Simulation summary

With r2SCAN, we obtain for Cu8ZnBe3O16 (P-4m2, #115) a bulk modulus K of 198 GPa.
Calculations on Pd9Pb (Cmmm, #65) with r2SCAN yield a bulk modulus K of 167 GPa.
With r2SCAN, we obtain for MgSiO3 (magnesium metasilicate) (Pnma, #62) a bulk modulus K of 167 GPa. In the lab, it shows a bulk modulus of 251 GPa (orthorhombic distorted perovskite, single crystal, 300 K, single-crystal XRD in DAC).
Calculations on CoPd3Se4 (P42/m, #84) with r2SCAN yield a bulk modulus K of 99 GPa.
Calculations on TaW7 (P4/mmm, #123) with r2SCAN yield a bulk modulus K of 305 GPa.
With PBEsol, we obtain for CaMn4C3 (P4/mmm) a bulk modulus K of 150 GPa.
With r2SCAN+rVV10, we obtain for PO2F (phosphorus dioxide fluoride) (P212121, #19) a bulk modulus K of 25 GPa.
Calculations on ZnCoO2 (P3m1, #156) with r2SCAN+U yield a bulk modulus K of 147 GPa.
With r2SCAN+U, we obtain for LiMn2Fe3O8 (P43212, #96) a bulk modulus K of 163 GPa.
Calculations on Tl2Sb4S (R-3m, #166) with r2SCAN+rVV10 yield a bulk modulus K of 30 GPa.
Calculations on Ni5CuSbSe2 (I-4m2) with r2SCAN yield a bulk modulus K of 116 GPa.
With r2SCAN+rVV10, we obtain for SrHfS4 (P21, #4) a bulk modulus K of 65 GPa.
With r2SCAN, we obtain for Ti7Mn8Sn5 (P4/m) a bulk modulus K of 75 GPa.
With r2SCAN+U, we obtain for YCu3InTc3O12 (R-3, #148) a bulk modulus K of 219 GPa.
With r2SCAN, we obtain for FeRuIrAl (P4mm, #99) a bulk modulus K of 244 GPa.
Calculations on BaRuF5 (P212121, #19) with r2SCAN+U yield a bulk modulus K of 56 GPa.
With r2SCAN, we obtain for Mn2NiAl3 (P-3m1, #164) a bulk modulus K of 125 GPa.
Calculations on CrNiSi (Pnma, #62) with PBEsol yield a bulk modulus K of 183 GPa.
Calculations on Ru3H (P63/mmc, #194) with r2SCAN yield a bulk modulus K of 323 GPa.
With r2SCAN+U, we obtain for Mg3Ni3Fe2O9 (P31m, #157) a bulk modulus K of 172 GPa.
With r2SCAN, we obtain for Tm4OsTe (Pnma, #62) a bulk modulus K of 64 GPa.
Calculations on FeRhGa2 (Fm-3m) with PBEsol yield a bulk modulus K of 210 GPa.
Calculations on V3Mn2C4 (P-3m1) with r2SCAN yield a bulk modulus K of 244 GPa.
With r2SCAN, we obtain for Cu2MnAl Heusler alloy (Fm-3m, #225) a bulk modulus K of 131 GPa. In the lab, it shows a bulk modulus of 109.9 GPa (300 K, from the elastic constants measured by Michelutti et al.).